Calculations on spinel Cr<sub>2</sub>ZnSe<sub>4</sub> (-1.6% [111] uniaxial strain) with PBE yield a magnetization M of 0.86 μB per atom. When unstrained Cr2ZnSe4 (spinel, Fd-3m) is measured, the saturation moment per atom is 0.82 μB (in a saturating field, 5 K, magnetometry).
With PBEsol, we obtain for MnSe<sub>2</sub> (Pa-3) (remark: not the ground state) a magnetization M of 0.34 μB per atom. Experiment gives MnSe2 (P-3m1) a saturation moment per atom of 1.3 μB (monolayer, film, approximate, MBE-grown on GaSe-seeded GaAs).
Calculations on Pb2CoN2 (I4/mmm) with TPSS (remark: not the ground state) yield a magnetization M of 0.48 μB per atom.
With r²SCAN, we obtain for BaGd (Pm-3m) (+2% biaxial strain in the (001) plane, other dimensions held) a magnetization M of 3.96 μB per atom.
Calculations on PtFe (R-3m) with PBEsol yield a magnetization M of 1.57 μB per atom. Experiment gives PtFe (P4/mmm) a net moment of 1.7 μB/atom.
With PBE, we obtain for VNb<sub>3</sub>Se<sub>4</sub>Te<sub>4</sub> (P3m1) (biaxial ε<sub>∥</sub> = +1%, (10-10) plane) a magnetization M of 0.07 μB per atom.
With PBE+U, we obtain for Cr<sub>2</sub>Bi<sub>2</sub>SrO<sub>7</sub> (C2) a magnetization M of 0.00 μB per atom.
With PBEsol, we obtain for NiFe (R-3m) a magnetization M of 0.00 μB per atom. Measurements on Fe0.5Ni0.5 (alloy, Fm-3m) find a saturation moment per atom of 1.56 μB (single crystal, 300 K, disordered, volume magnetization).